compound, space group, case, observed, method, remark, result
BiLa2O2, #139, +2.25% shear strain between [001] and [100], -, PET-OMAD-S (machine-learned potential), without LO-TO splitting, maximum zone-center phonon frequency (no LO-TO splitting) 447 cm⁻¹
In6NP4As, #146, -1% biaxial strain in the (0001) plane, -, GFN1-xTB (tight binding), without LO-TO splitting, maximum zone-center phonon frequency (no LO-TO splitting) 384 cm⁻¹
TiSi2C3, #186, -, -, PET-MAD-S 1.6 (machine-learned potential), -, modulus of rigidity (Hill average) 120.6 GPa; VRH-averaged elastic modulus E 299.8 GPa; stiffness matrix element C11 412.0 GPa; stiffness matrix element C12 106.0 GPa; stiffness matrix element C13 72.22 GPa; stiffness matrix element C33 424.1 GPa
In3GaSe2S2, R3m, "+2% biaxial strain in the (0001) plane, other dimensions held", -, r2SCAN+D3(BJ)-ATM, -, computed direct band gap 0.806 eV
cubic SrCl2, -, -2.4% uniaxial strain along [110], -, rVV10, without LO-TO splitting, maximum zone-center phonon frequency (no LO-TO splitting) 189 cm⁻¹
CuTi3, #71, -, CuTi3 (P4/mmm): volume 15.53 Å³/atom (diffraction), PBEsol, -, cell volume per atom 15.1 Å³ per atom
CuNi4Sc, #216, -, -, PBEsol, -, density of states N(E) averaged over approximately E_F ± 0.2 eV 1.038 states/eV per atom
InZnScLu, #139, +3% biaxial strain in the (110) plane, -, r2SCAN, without LO-TO splitting, maximum zone-center phonon frequency (no LO-TO splitting) 206 cm⁻¹